DFT results

| Formula | Space group | System | Functional | Remark | Result | experimental value |
|---|---|---|---|---|---|---|
| BaSrZr₂O₆ | R3, #146 | - | DFT-PBEsol | - | polycrystalline transverse sound velocity 2.927 km/s; Debye temperature from elastic wave velocities 393.2 K | - |
| Zn₃Ga₃SbAs₂S₃ | Cm, #8 | - | SCAN+rVV10 | - | m_e* 0.12 m₀ | - |
| TlInBr₂Cl | P1, #1 | - | DFT-r2SCAN | - | volume 35.0 Å3/atom | - |
| B₂PSb | R3m, #160 | - | DFT-r2SCAN | - | Debye temperature from elastic wave velocities 646.5 K | - |
| Sn₇Se₂Te₅ | C2/m, #12 | +3% shear strain between [100] and [010] | DFT-r2SCAN | - | energy difference ΔE with respect to the unstrained lattice 4.418 meV/atom; τ 1.542 GPa | - |
| Pb₅S₂Se₃ | I4/mmm, #139 | +3% biaxial strain in the (001) plane | mBEEF | - | volume 29.9 Å3/atom | - |
| Nb | Fddd, #70 | at 3 GPa | GFN1-xTB (tight binding) | - | volume 18.8 Å3/atom | Nb (Im-3m) at ambient pressure: volume 18.56 Å³/atom (diffraction) |
| BaSi₂ | P6/mmm, #191 | - | WC | doubtful: it includes the strain energy of another functional's geometry | relative energy E_rel (reference: P-3m1 structure) 23.07 meV/atom | - |